Simulation summary

[DFT-HSE06] Ba3NiO4 (barium nickel oxide) [R-3c]: lattice constant a = 7.835 Å, c = 16.64 Å, ρ = 6.021 g cm⁻³, mean NN distance = 2.279 Å, average bond length from Ba to its 7 closest atoms = 2.802 Å
[DFT-r2SCAN] Lu [P63/mmc]: lattice constant a = 3.505 Å, c = 5.451 Å, ρ = 10.02 g cm⁻³, mean NN distance = 3.394 Å, shortest bond length from Lu to its first coordination sphere = 3.394 Å, first-shell Lu bond distance (max.) = 3.505 Å [experimental value: a = 3.5, c = 5.5 Å (hcp), density = 9.84 g/cm³ (hcp)]
[DFT-r2SCAN] Fe2CrCSn [P4/mmm], -3% uniaxial strain parallel to [001]: lattice constant a = 3.924 Å, c = 3.939 Å, ρ = 8.059 g cm⁻³, mean NN distance = 2.126 Å, shortest bond length from Fe to its first coordination sphere = 1.962 Å, first-shell Fe bond distance (max.) = 1.962 Å
[DFT-PBEsol] CsCl-type VRu: lattice constant a = 2.971 Å, ρ = 9.629 g cm⁻³, mean NN distance = 2.573 Å, average bond length from V to its 8 closest atoms = 2.573 Å [experimental value: a = 3 Å (diffraction)]
[DFT-r2SCAN] Sn2Si2CGe3 [Amm2], under 8 GPa: lattice constant a = 3.727 Å, b-axis length = 7.740 Å, c = 10.95 Å, ρ = 5.504 g cm⁻³, mean NN distance = 2.219 Å, shortest bond length from Ge to its first coordination sphere = 2.283 Å
[DFT-r2SCAN] NiPt2Au9 [C2/m], +3% biaxial strain in the (001) plane: lattice constant a = 5.107 Å, b-axis length = 8.841 Å, c = 9.160 Å, ρ = 18.16 g cm⁻³, mean NN distance = 2.774 Å, shortest bond length from Ni to its first coordination sphere = 2.729 Å
[DFT-r2SCAN] LaCr2Si2C [P4/mmm], +1% uniaxial strain parallel to [001]: lattice constant a = 3.995 Å, c = 5.488 Å, ρ = 5.899 g cm⁻³, mean NN distance = 2.273 Å, shortest bond length from Si to its first coordination sphere = 2.451 Å, first-shell Si bond distance (max.) = 3.161 Å [experimental value: unstrained LaCr2Si2C (P4/mmm): a = 4.063, c = 5.43 Å (polycrystal, powder XRD)]
[DFT-HSE06] RbHgGaF6 (rubidium mercury gallium fluoride) [P312]: lattice constant a = 5.740 Å, c = 5.871 Å, ρ = 4.656 g cm⁻³, mean NN distance = 2.056 Å
[DFT-r2SCAN] KNaLiVSe4 [I-4]: lattice constant a = 7.163 Å, c = 8.566 Å, ρ = 3.294 g cm⁻³, mean NN distance = 2.545 Å
[DFT-r2SCAN] YRh2Sn [I4/mmm]: lattice constant a = 4.498 Å, c = 7.118 Å, ρ = 9.534 g cm⁻³, mean NN distance = 2.868 Å
[DFT-HSE06] Fr2MoCuI6 (francium molybdenum copper iodide) [Fm-3m], under 0.5 GPa (remark: not the ground state): lattice constant a = 11.49 Å, ρ = 5.982 g cm⁻³, mean NN distance = 3.082 Å, shortest bond length from Cu to its first coordination sphere = 2.922 Å, first-shell Cu bond distance (max.) = 2.922 Å, ΔV/V0 = -2.217 %
[DFT-r2SCAN] θ-aluminum(III) oxide: lattice constant a = 11.81 Å, b-axis length = 2.910 Å, c = 5.620 Å, ρ = 3.616 g cm⁻³, mean NN distance = 1.786 Å, conventional unit-cell parameter β = 104.1 degrees [experimental value: a = 11.854, b = 2.904, c = 5.622 Å (neutron powder diffraction, on the paper's own axes), density = 3.69 g/cm³ (θ)]